{"formula": "monoclinic Pb2Th5O12", "sg": "C2/m, No. 12", "xc": "DFT (PBEsol)", "ρ_calc [g/cm³]": 9.58}
{"formula": "tetragonal Na4Li11Nb5O20", "sg": "I-4, No. 82", "xc": "hybrid DFT (HSE06)", "average volume per atom [A^3/atom]": 12.2}
{"formula": "monoclinic Si2SeS3", "sg": "P2_1, No. 4", "xc": "r2SCANh", "calculated minimum direct band gap [eV]": 3.79, "ρ_calc [g/cm³]": 2.77, "E_hull (compound itself excluded from the hull) [meV per atom]": 55}
{"formula": "monoclinic Cs3Ni2I7", "sg": "Cm, No. 8", "xc": "r2SCAN+rVV10", "average volume per atom [A^3/atom]": 49.9}
{"formula": "hexagonal CeNiGe", "sg": "P6_3/mmc, No. 194", "xc": "the Hubbard-I limit (on PBEsol, with multiplets scaled to measurement)", "valence of the f ion in the Hubbard-I limit": 3, "Hubbard-I excitation energy for fⁿ → fⁿ⁺¹ + valence-band hole [eV]": 4.3}
{"formula": "trigonal Ba2SrCl6", "sg": "P-3m1, No. 164", "xc": "r2SCAN+rVV10", "ρ_calc [g/cm³]": 3.44, "E_hull (compound itself excluded from the hull) [meV per atom]": 23, "cohesion energy [eV/atom]": 4.56}
{"formula": "RbLiBr2", "sg": "Cmcm", "xc": "DFT (r2SCAN)", "calculated minimum direct band gap [eV]": 5.05}
{"formula": "tetragonal SrRh2Zn2", "sg": "I4/mmm, No. 139", "xc": "DFT (r2SCAN)", "average volume per atom [A^3/atom]": 18.9}
{"formula": "UO2Cl", "sg": "Cmcm", "xc": "DFT (PBEsol)", "remark": "the magnetic order is undecided", "site magnetic moment (max.) [μ_B]": 0.85, "spontaneous magnetization [T]": 0.00, "ferromagnetic stabilization energy relative to the lowest competing magnetic order [meV per magnetic atom]": -3}
{"formula": "HgCoF5", "sg": "C2/c", "xc": "r2SCAN+U", "calculated minimum direct band gap [eV]": 2.12}
{"formula": "tetragonal Mn6Au2Sn", "sg": "P4/mmm, No. 123", "xc": "DFT (r2SCAN)", "heat of formation [eV/atom]": -0.21}
{"formula": "tetragonal MnGeTeO6", "sg": "P4_2nm, No. 102", "xc": "DFT (r2SCAN)", "shear modulus μ [GPa]": 93, "modulus of elasticity in tension [GPa]": 241}